First-principles data

At the r²SCAN level, Ce4B7C9 in Pmm2 shows a ΔEf of -0.43 eV atom⁻¹.
According to r²SCAN, HfNi4Cd in F-43m has a ΔEf of -0.34 eV atom⁻¹.
At the r²SCAN level, KPd2Te3 in R-3m shows a ΔEf of -0.63 eV atom⁻¹.
At the r²SCAN level, MoN in P63/mmc shows a ΔEf of -0.46 eV atom⁻¹. Experimentally, MoN (phase not stated) has a formation enthalpy of -17 kcal/mol.
At the r²SCAN level, Y2MgGa2 in P4/mbm shows a ΔEf of -0.64 eV atom⁻¹.
At the r²SCAN level, RbNaMg3O4 in Cm shows a ΔEf of -2.33 eV atom⁻¹.
At the r2SCAN+rVV10 level, MnNiSn4 in I4/mcm shows a ΔEf of -0.02 eV atom⁻¹.
According to r2SCAN+rVV10, CaCN2 in R-3m has a ΔEf of -1.06 eV atom⁻¹. In experiments on it, the formation enthalpy is -84 kcal/mol (298 K).
According to r2SCAN+U, Mn2V3O8 in P6_3mc has a ΔEf of -2.33 eV atom⁻¹.
At the GGA-PBEsol level, lithium titanosilicate in P4/nmm shows a ΔEf of -2.78 eV atom⁻¹.
According to HSE, LiMg4GaO6 in P3_112 has a ΔEf of -2.54 eV atom⁻¹.
According to r2SCAN+rVV10, beta-NaFeO2-type lithium gallium sulfide has a ΔEf of -1.19 eV atom⁻¹.
At the r2SCAN+rVV10 level, Cs2RbCuO2 in P4_2/mnm shows a ΔEf of -1.17 eV atom⁻¹.
At the GGA-PBE level, UHTe in P4/nmm shows a ΔEf of -0.55 eV atom⁻¹.
At the r2SCAN+rVV10 level, Pt3RhTe5 in P-3m1 shows a ΔEf of -0.39 eV atom⁻¹.
According to HSE, Ba2CdH6 in Fm-3m has a ΔEf of -0.33 eV atom⁻¹.
At the r²SCAN level, NaMn2H3O in I-4m2 shows a ΔEf of -0.60 eV atom⁻¹.
At the r²SCAN level, Hf2Fe3P in P6_3/mmc shows a ΔEf of -0.52 eV atom⁻¹.
According to r2SCAN+U, Fe5O6 in P-1 has a ΔEf of -1.51 eV atom⁻¹.
According to r2SCAN+U, Ba2CrOsO6 in P6_3/mmc has a ΔEf of -2.41 eV atom⁻¹.
According to r²SCAN, GdNiIr4 in P6_3/mmc has a ΔEf of -0.36 eV atom⁻¹.
According to GGA-PBE, K2AgBSe4 in P-1 has a ΔEf of -0.59 eV atom⁻¹.
According to r²SCAN, KMnGa2As in P4/nmm has a ΔEf of -0.36 eV atom⁻¹.
According to r2SCANh, M'-yttrium orthotantalate in P2/c has a ΔEf of -3.58 eV atom⁻¹. As measured, YTaO4 (P2/c) has a formation enthalpy of -2067 kJ/mol, or -3.571 eV/atom (M' monoclinic, powder, 298 K, oxide melt solution calorimetry with literature oxide enthalpies).
At the r²SCAN level, MnCo2Rh3 in P4/mmm shows a ΔEf of -0.10 eV atom⁻¹.
At the r²SCAN level, Th4Rh7Ge6 in Im-3m shows a ΔEf of -0.94 eV atom⁻¹.
According to r2SCAN+rVV10, PbHg2Br2 in Pnma has a ΔEf of -0.56 eV atom⁻¹.
At the r²SCAN level, LaSI in Pbca shows a ΔEf of -2.21 eV atom⁻¹.
According to r²SCAN, MnBe2C2 in P-3m1 has a ΔEf of -0.04 eV atom⁻¹.
According to r²SCAN, PdSn in P2_13 has a ΔEf of -0.36 eV atom⁻¹.
At the r2SCAN+rVV10 level, PbIr2Se3 in P2_1 shows a ΔEf of -0.26 eV atom⁻¹.
According to GGA-PBE, fluorite-type yttrium(II) hydride has a ΔEf of -0.71 eV atom⁻¹. Measurements on YH2 (Fm-3m) find a formation enthalpy of -225 kJ/mol, or -0.777 eV/atom.